{"compound": "Ruddlesden–Popper Sr3Ti2O7", "method": "DFT (PBE)", "hole mass (harmonic mean over directions) [m_e]": 1.421}
{"compound": "lithium bismuth oxide (LiBiO3)", "space_group": "R-3c, rhombohedral", "system": "under 2.5 GPa", "method": "DFT (r2SCAN)", "calculated band gap [eV]": 1.11, "experiment": "LiBiO3 (Pccn) at ambient pressure: band gap = 1.63 eV"}
{"compound": "GeBi2Sb2Te7", "space_group": "P3m1, trigonal", "method": "rVV10", "energy of formation [eV/atom]": -0.16}
{"compound": "Na-Ga compound NaGa4", "space_group": "I4/mmm, tetragonal", "system": "uniaxial [001] strain of +0.5%", "method": "DFT (PBEsol)", "lowest optical phonon at the zone centre (negative if imaginary) [cm⁻¹]": 57.89}
{"compound": "Co4GeSi3", "space_group": "R3", "system": "-0.5% biaxial strain in the (0001) plane", "method": "MACE-MPA-0 (machine-learned potential)", "energy relative to the unstrained cell [meV/atom]": 0.767, "mean in-plane stress, positive in tension [GPa]": -2.220}
{"compound": "ordered NbAs0.5P0.5", "space_group": "Cm, monoclinic", "system": "uniaxial [100] strain of -2%", "method": "DFT (PBE)", "longest distance from Nb to its first shell of neighbours [Å]": 2.646, "mean transverse strain [%]": 0.555}
{"compound": "GaAl2BN4", "space_group": "Fmm2, orthorhombic", "method": "DFT (PBE)", "mean electron mass [m_e]": 0.41}
{"compound": "ZnTe", "space_group": "F-43m", "system": "-1.5% uniaxial strain along [110]", "method": "PBE+D3(BJ)", "volume [Å³/atom]": 28.0, "experiment": "unstrained ZnTe (F-43m): volume = 28.22 Å³/atom (diffraction)"}
{"compound": "HfGeSi4N8", "space_group": "Pm, monoclinic", "system": "(001) biaxial strain, ε = -1.2%", "method": "GFN1-xTB (tight binding)", "volume [Å³/atom]": 11.9}
{"compound": "ordered Ge0.2Si0.8C", "space_group": "R3m, rhombohedral", "method": "DFT (PBE)", "energy of formation [eV/atom]": -0.13}
{"compound": "ordered W0.5Mo0.5N", "space_group": "Imm2, orthorhombic", "system": "uniaxial [010] strain of -1.2%", "method": "MACE-MPA-0 (machine-learned potential)", "volume [Å³/atom]": 9.8}
{"compound": "niobium zirconium oxide (NbZrO4)", "space_group": "P-4m2, tetragonal", "system": "(001) biaxial strain, ε = +2.4%", "method": "DFT (r2SCAN)", "remark": "doubtful: the average over energy may be far from the value at the Fermi level itself, and can even change the other way", "density of states within about 0.2 eV of the Fermi level [states/eV per atom]": 0.640}